Computed values

According to PET-OMat-S (machine-learned potential), Ni6ZrGe3Si3 (P-6m2) (remark: without LO-TO splitting) has a highest zone-center phonon of 432 cm⁻¹.
At the PBE level, Ag3CuCl4 (P-43m) (remark: without LO-TO splitting) shows a highest zone-center phonon of 214 cm⁻¹.
At the PBE+D3(BJ) level, Sn3ZnO4 (I4mm) (under uniaxial strain of +2% in the [001] direction) (remark: without LO-TO splitting) shows a highest zone-center phonon of 554 cm⁻¹.
According to optB88-vdW, indium nitride (remark: without LO-TO splitting) has a highest zone-center phonon of 543 cm⁻¹. Experiment gives InN (F-43m) a highest zone-centre phonon of 457 cm⁻¹ (film, Raman scattering).
According to Tersoff (force field), 3C-SiC (F-43m) (+2% uniaxial strain along [001]) (remark: without LO-TO splitting) has a highest zone-center phonon of 989 cm⁻¹. When unstrained SiC (3C (zinc blende), F-43m) is measured, the highest zone-centre phonon is 797.5 cm⁻¹ (292 K, FTIR reflectance).
At the PBEsol level, ordered Mg0.25Zn0.75O (P3m1) (remark: without LO-TO splitting) shows a highest zone-center phonon of 586 cm⁻¹.
According to PBE, ordered Ga0.5Al0.5Sb (P3m1) (under biaxial strain of -4.5% in the (11-20) plane) (remark: without LO-TO splitting) has a highest zone-center phonon of 335 cm⁻¹.
According to PET-OMat-S (machine-learned potential), Na2PtGeO4 (P-3m1) (remark: without LO-TO splitting) has a highest zone-center phonon of 490 cm⁻¹.
According to PBEsol, zinc-blende ZnS (remark: without LO-TO splitting) has a highest zone-center phonon of 282 cm⁻¹. In experiments on it, the highest zone-centre phonon is 276.9 cm⁻¹ (inelastic neutron scattering at room temperature).
At the PBEsol level, Ni2NbHf (P4/mmm) (under 9 GPa pressure) (remark: without LO-TO splitting) shows a highest zone-center phonon of 217 cm⁻¹.
At the PBEsol level, ordered Zr0.5Ti0.5N (P-6m2) (biaxially strained by +1.5% in the (0001) plane, cell otherwise fixed) (remark: without LO-TO splitting) shows a highest zone-center phonon of 662 cm⁻¹.
According to SevenNet-l3i5 (machine-learned potential), FeBiAsS (P4/nmm) (remark: without LO-TO splitting) has a highest zone-center phonon of 267 cm⁻¹.
At the PBE+D3 level, a sheet of InGaTe2 (remark: without LO-TO splitting) shows a highest zone-center phonon of 242 cm⁻¹.
At the PET-OMat-S (machine-learned potential) level, SnZn4SiO8 (I-4) (under biaxial strain of -0.5% in the (110) plane) (remark: without LO-TO splitting) shows a highest zone-center phonon of 831 cm⁻¹.
At the MACE-MPA-0 (machine-learned potential) level, HfZnO3 (R3c) (remark: doubtful; without LO-TO splitting) shows a highest zone-center phonon of 723 cm⁻¹.
According to PET-OMat-S (machine-learned potential), HfTi3Si2Ge2 (Pmmm) (remark: without LO-TO splitting) has a highest zone-center phonon of 334 cm⁻¹.
According to SevenNet-l3i5 (machine-learned potential), Zr3SrBa2O9 (Pmm2) (remark: without LO-TO splitting) has a highest zone-center phonon of 727 cm⁻¹.
According to PBEsol, HfGe (Fm-3m) (remark: without LO-TO splitting) has a highest zone-center phonon of 228 cm⁻¹.
At the PET-OMAD-S (machine-learned potential) level, ZnCd2S2Se (P3m1) (remark: without LO-TO splitting) shows a highest zone-center phonon of 316 cm⁻¹.
According to r2SCAN, calcium fluoride (Fm-3m) (+6.75% shear deformation between [001] and [110]) (remark: without LO-TO splitting) has a highest zone-center phonon of 336 cm⁻¹. When unstrained CaF2 (fluorite, Fm-3m) is measured, the highest zone-centre phonon is 323 cm⁻¹ (single crystal, 300 K, Raman spectroscopy).
At the SevenNet-0 (machine-learned potential) level, In3Ga2P3As2 (R3m) (at 1 GPa) (remark: without LO-TO splitting) shows a highest zone-center phonon of 326 cm⁻¹.
According to PBE, GaMg6LiO8 (P4/mmm) (under uniaxial strain of +1% in the [110] direction) (remark: without LO-TO splitting) has a highest zone-center phonon of 643 cm⁻¹.
According to PET-OMat-S (machine-learned potential), AlRuBi2O6 (Fm-3m) (remark: without LO-TO splitting) has a highest zone-center phonon of 745 cm⁻¹.
According to PBEsol, rock-salt indium phosphide (Fm-3m) (remark: without LO-TO splitting) has a highest zone-center phonon of 172 cm⁻¹. Experiment gives InP (F-43m) a highest zone-centre phonon of 304 cm⁻¹ (at room temperature, by Raman scattering, on a single crystal).